{"formula": "β-Si3N4", "sg": "P63/m", "case": "O substituting for N (site 1 of 2), 1 in 16", "xc": "DFT-PBE", "computed maximum bandgap in the neighbourhood of the Fermi energy [eV]": 3.995, "computed energy gap between occupied and unoccupied states [eV]": 0.000, "experiment": "undoped Si3N4 (amorphous): band gap 5.0 eV (approximate value)"}
{"formula": "monoclinic CNa2O3", "xc": "DFT-PBE", "lattice parameter a [Å]": 8.958, "unit-cell parameter b [Å]": 5.332, "unit-cell parameter c [Å]": 6.161, "experiment": "a = 8.92, b = 5.245, c = 6.05 Å (single crystal, 295 K, single-crystal X-ray diffraction, on the paper's own axes)"}
{"formula": "AlGa5N6", "sg": "R3, no. 146", "xc": "DFT-PBE", "modulus of rigidity (Hill average) [GPa]": 106.5, "Young's modulus E in the Hill approximation [GPa]": 265.9, "elastic constant C11 [GPa]": 331.0, "elastic constant C12 [GPa]": 115.5}
{"formula": "ClGePSn", "sg": "R3m, no. 160", "case": "(11-20) surface, slab thickness = 7.8 Å", "xc": "DFT-PBEsol", "CBM depth below vacuum [eV]": 4.2}
{"formula": "GeSb2SeTe3", "sg": "R3m, no. 160", "xc": "WC", "remark": "doubtful: the gap is so narrow that the bands may be inverted", "directionally averaged hole effective mass (harmonic mean) [m_e]": 3.660}
{"formula": "O3-CrNaO2", "case": "neutral Na monovacancy (V_Na), 28-atom supercell, referenced to the pure elements", "xc": "DFT-PBEsol", "remark": "not the ground state", "formation energy E_f [eV]": 1.4}
{"formula": "HSi3", "case": "two-dimensional crystal", "xc": "DFT-PBEsol", "computed bandgap energy [eV]": 1.0}
{"formula": "Pd2GeSi", "sg": "Pmn21", "case": "(100) surface, 7.0 Å film", "xc": "DFT-PBE", "workfunction [eV]": 4.5}
{"formula": "InGa2AlS6", "sg": "R3", "case": "neutral S vacancy (site 2 of 2), 30-atom cell", "xc": "HSE06@PBE", "computed maximum bandgap in the neighbourhood of the Fermi energy [eV]": 1.803, "computed energy gap between occupied and unoccupied states [eV]": 1.803}
{"formula": "HfN3TiZr", "sg": "Imm2, no. 44", "case": "(010) surface, slab thickness = 6.7 Å", "xc": "DFT-PBE", "workfunction [eV]": 2.4}
{"formula": "Cl4LaRb", "sg": "R-3m, no. 166", "xc": "DFT-PBE", "K0 [GPa]": 21}
{"formula": "TaMoGeSi3", "sg": "P4mm", "xc": "DFT (LDA)", "lattice parameter a [Å]": 3.237, "unit-cell parameter c [Å]": 8.046}